According to hybrid DFT (HSE06), h-BN [P63/mmc] has a calculated minimum direct band gap of 4.791 eV. In experiments on BN (hexagonal (layered), P63/mmc), the smallest direct gap is 6.42 eV (film, 300 K, photocurrent excitation spectroscopy).
According to DFT-LDA, L10 ZnPt [P4/mmm] has a near-Fermi-level density of states (DOS, window half-width ≈ 0.2 eV) of 0.206 states/eV per atom and a mean Fermi speed of 11.89 10⁵ m/s.
According to MACE-MPA-0 (machine-learned potential), cubic ordered IrIn1.25Ga0.75 [P-43m] (remark: without LO-TO splitting) has a highest optical phonon frequency at Γ of 182 cm-1.
According to DFT (PBE), La2VFe16 [R3m] has a cell parameter a of 8.560 Å and a c lattice constant of 12.62 Å.
According to SevenNet-0 (machine-learned potential), monoclinic PtPdNi2Si4 [Pm] ((010)-plane biaxial strain: -1%) has a cell volume per atom of 13.8 A^3/atom.
According to PBE+U, Rb2KFe2O4 [Cmcm] has a total magnetic moment per atom of 0.11 μB/atom.
At the DFT (PBEsol) level, monoclinic ordered CuCl0.25I0.75 [Cm] shows a cell volume per atom of 24.3 A^3/atom.
At the Stillinger-Weber (force field) level, a two-dimensional structure of MoSeTe (ε = +3% along the shortest lattice translation, zero transverse strain) shows a total energy per atom referenced to zero strain of 8.677 meV/atom and a 2D uniaxial stress σ (positive in tension) of 2.651 N/m.
At the WC level, orthorhombic Pb3HfNb2O9 [Cmmm] ((001)-plane biaxial strain: -1%) shows a near-Fermi-level density of states (DOS, window half-width ≈ 0.4 eV) of 0.309 states/eV per atom, a total energy per atom referenced to zero strain of 3.292 meV/atom and an average in-plane stress (tensile positive) of -4.102 GPa.
According to DFT (PBE), trigonal Pb3La3TlGa2 [P3] has a near-Fermi-level density of states (DOS, window half-width ≈ 0.2 eV) of 0.675 states/eV per atom.
At the DFT (PBEsol) level, Cs2PbO3 [Cmcm] shows a cell volume per atom of 22.1 A^3/atom.
According to RPBE, monoclinic ordered W0.75Mo0.25Si2 [P2/m] (remark: doubtful: it includes the strain energy of another functional's geometry) has a ΔE_f of -0.35 eV per atom.
At the DFT (r2SCAN) level, tetragonal ordered Ti0.5Zr0.5C [P4/mmm] shows a cell volume per atom of 11.7 A^3/atom.
According to SevenNet-l3i5 (machine-learned potential), hexagonal ordered MnS0.5Se0.5 [P-6m2] (uniaxial strain ∥ [1-100]: -2%) (remark: doubtful: it relaxed to a cell whose proportions differ from the given one's by over 8%) has a cell volume per atom of 17.9 A^3/atom.
At the PET-MAD-S 1.6 (machine-learned potential) level, monoclinic ordered CdS0.5Se0.5 [Pm] (uniaxial strain ∥ [100]: -1%) shows a cell volume per atom of 27.0 A^3/atom.
According to MACE-MPA-0 (machine-learned potential), tetragonal Li2MnCoAs2 [P-4m2] has a cell volume per atom of 15.0 A^3/atom.
According to rev-vdW-DF2, orthorhombic Cr4OS3Br4 [Pmm2] has a cell parameter a of 3.442 Å, a b of 4.588 Å, a c lattice constant of 16.07 Å, a mass per unit volume of 4.186 g/cm3 and a nearest-neighbor distance averaged over all atoms of 2.347 Å.
According to DFT-LDA, wurtzite aluminum arsenide (sheared by +4.5% between the [0001] and [11-20] axes) has a lowest zone-center optical phonon frequency (negative if imaginary) of 67.52 cm-1 and a one-third of the trace of the high-frequency dielectric tensor of 9.533. In the lab, unstrained AlAs (zinc-blende, F-43m) shows an electronic permittivity of 8.2.
At the DFT (PBEsol) level, tetragonal LaBiAl2O6 [P42/mcm] ((001)-plane biaxial strain: -1%) shows a reciprocal of the direction-averaged inverse hole effective mass of 0.732 m0, a total energy per atom referenced to zero strain of 2.578 meV/atom and an average in-plane stress (tensile positive) of -3.590 GPa.
According to DFT (PBEsol), orthorhombic ordered Sn0.5Si0.5O2 [Cmmm] ((010)-plane biaxial strain: -0.5%) has a total energy per atom referenced to zero strain of 1.309 meV/atom and an average in-plane stress (tensile positive) of -3.717 GPa.
At the PET-MAD-S 1.6+D3(BJ) (machine-learned potential) level, trigonal Sn3TiS4Se4 [P3m1] shows a C44 of 9.55 GPa.
At the PET-OMat-S (machine-learned potential) level, orthorhombic ZnSnPAs [Pmm2] (uniaxial strain ∥ [010]: +1%) shows a cell volume per atom of 24.9 A^3/atom.
At the WC level, cubic RbCdF3 (rubidium cadmium fluoride) [Pm-3m] (-2.25% (110) biaxial strain, out-of-plane dimension fixed) (remark: doubtful) shows a reciprocal of the direction-averaged inverse hole effective mass of 0.910 m0.
According to CHGNet 0.3.0 (machine-learned potential), rhombohedral GaAs (gallium arsenide) [R-3m] has a K_0 of 48 GPa. In the lab, GaAs (cubic, F-43m) shows a bulk modulus of 75 GPa.